r²SCAN gives Mo3Cr3Si2 (R32) a V/N of 13.0 Å3/atom.

RPBE gives InGa4AlP6 (R3) (remark: doubtful: it includes the strain energy of another functional's geometry) a formation energy per atom of -0.38 eV per atom.

GGA-PBE predicts that LuScO3 (R3m) (lattice fixed to that of InScO3) has an electron effective mass of 0.88 m_0.

rev-vdW-DF2 gives PbHgSSe (R3m) (pressure: 1 GPa) a calculated direct band gap of 0.737 eV.

GGA-PBEsol predicts that Ba2PdHgO4 (P4/mmm) has a formation energy per atom of -1.59 eV per atom.

GGA-PBEsol predicts that TaMoS4 (P-6m2) ((0001) biaxial strain, ε = +1.5%) has a calculated band gap E_g of 0.00 eV.

r²SCAN gives TiMoN2 (C2/m) a V/N of 9.8 Å3/atom.

PET-OMat-S (machine-learned potential) gives tetragonal PbTiO3 (P4mm) a V/N of 14.0 Å3/atom. Experiment gives it a volume of 12.67 Å³/atom (158 K, diffraction).

BLYP gives Mo7CrN8 (P3m1) (+2.4% biaxial strain in the (0001) plane) (remark: doubtful: the average over energy may be far from the value at the Fermi level itself, and can even change the other way) a density of states within about 0.4 eV of the Fermi energy of 0.457 states/eV per atom.

GFN1-xTB (tight binding) predicts that TaSi4C5 (P3m1) has a V/N of 11.8 Å3/atom.

GGA-PBE predicts that ordered Ga0.625Al0.375N (P3m1) (lattice fixed to that of In5Al3N8) has an electron effective mass of 0.11 m_0.

PBE+D3(BJ) predicts that Cd2SnZnO4 (Amm2) (remark: doubtful) has an a-axis lattice constant of 4.318 Å, a lattice constant c of 7.277 Å, a mean nearest-neighbour distance of 2.151 Å and a longest O bond length in the first coordination shell of 2.313 Å.

PET-OMat-S (machine-learned potential) predicts that Cu2GaBiSe4 (I-4) (remark: without LO-TO splitting) has a maximum zone-center phonon frequency (no LO-TO splitting) of 210 1/cm.

GGA-PBEsol gives ordered In0.25Ga0.75As (P-4m2) a stiffness matrix element C44 of 46.24 GPa, a VRH Poisson's ratio of 0.257, an empirically estimated Vickers hardness of 5.555 GPa, an isotropic aggregate V_P of 4.566 km/s, a transverse sound velocity v_t of the polycrystalline aggregate of 2.612 km/s and a Debye temperature Θ_D from the average sound velocity of 299.5 K.

DFT-LDA predicts that HfSe2 (P21/c) has a calculated direct band gap of 0.706 eV. As measured, HfSe2 (1T, P-3m1) has a smallest direct gap of 2.02 eV (reflectivity).

DFT-LDA predicts that Ti2VIr3 (P3m1) (pressure: 6 GPa) has a V/N of 13.7 Å3/atom.

PBE+D3(BJ) gives Bi7AsSe4 (P3m1) (strained +3% in shear between [1-100] and [0001]) a mean nearest-neighbour distance of 2.964 Å, a d_min(Se–first shell) of 2.912 Å and a longest Se bond length in the first coordination shell of 3.332 Å.

rev-vdW-DF2 gives MoSn2S6 (C2/m) (+2% uniaxial strain along [100]) a density of states within about 0.2 eV of the Fermi energy of 0.459 states/eV per atom, an electron spin polarization in an energy window around E_F of 35.66 %, a largest atomic spin magnetic moment of 0.479 μ_B, an E(ε) − E(0) of 3.113 meV per atom and a uniaxial normal stress (compression negative) of 2.391 GPa.

r²SCAN gives CaNb2O6 (P42/mnm) (-3.6% biaxial strain in the (001) plane) a V/N of 12.0 Å3/atom. When unstrained CaNb2O6 (Pbcn) is measured, the volume is 12.41 Å³/atom (diffraction).

HSE06@PBE gives zincblende ZnS (F-43m) (strained +4.5% in shear between [110] and [001]) a calculated band gap E_g of 3.24 eV. As measured, ZnS (sphalerite, F-43m) has a band gap of 3.8 eV (p-type).

rSCAN predicts that NiW (P4/mmm) (strained +2.4% in shear between [100] and [001]) has a density of states within about 0.2 eV of the Fermi energy of 0.849 states/eV per atom, an E(ε) − E(0) of 3.746 meV per atom and a shear component of the stress tensor of 3.829 GPa.

r²SCAN predicts that NaMgF3 (Pnma) (+3% uniaxial strain along [100]) has a calculated direct band gap of 7.866 eV.

PET-MAD-S 1.6 (machine-learned potential) predicts that α-GeTe (R3m) has a softest optical mode frequency at q = 0 (negative if unstable) of 112.0 1/cm.

GGA-PBEsol gives Pd3Ni3Zn2N2 (P4mm) a density of states within about 0.2 eV of the Fermi energy of 0.609 states/eV per atom.